Calculated properties

When FeCrSiGe in P21 is calculated with MACE-MPA-0 (machine-learned potential), the V/N is 12.5 Å^3/atom.
When InAlN2 in Pmc21 is calculated with PBEsol, the V/N is 12.7 Å^3/atom.
We ran PBE on fluorite-type SrCl2 in Fm-3m and found that its V/N is 29.2 Å^3/atom. Experiment gives SrCl2 (Fm-3m) a volume of 28.30 Å³/atom (diffraction).
When KF in Fm-3m (under uniaxial strain of -1% in the [001] direction) is calculated with PBEsol, the V/N is 18.6 Å^3/atom. Measurements on unstrained KF (Fm-3m) find a volume of 19.11 Å³/atom (diffraction).
When CuBiF4 in Cmmm (P = 8 GPa) is calculated with SevenNet-0 (machine-learned potential), the V/N is 14.5 Å^3/atom.
We ran PBE on YScSi2O7 in C2/c (33% unlike-species pairs, C2 ordering) and found that its V/N is 12.6 Å^3/atom.
We ran LDA on PbCl2 in P42/mnm and found that its V/N is 31.0 Å^3/atom. Measurements on PbCl2 (Pnma) find a volume of 25.91 Å³/atom (diffraction).
We ran GFN1-xTB (tight binding) on NbW2MoS8 in P-6m2 (remark: doubtful: it relaxed to a cell whose proportions differ from the given one's by over 8%) and found that its V/N is 17.0 Å^3/atom.
We ran r²SCAN+SOC on ordered SnS0.5Se0.5 in Pmm2 (+2% (001) biaxial strain) and found that its V/N is 26.9 Å^3/atom.
We ran PBE on rutile IrO2 and found that its V/N is 11.0 Å^3/atom. Measurements on it find a volume of 10.68 Å³/atom (diffraction).
When MgCoO2 in R-3m (P = 2 GPa) is calculated with PBEsol, the V/N is 9.1 Å^3/atom.
When tetradymite-type Bi2SeTe2 in R-3m is calculated with rev-vdW-DF2, the V/N is 32.8 Å^3/atom.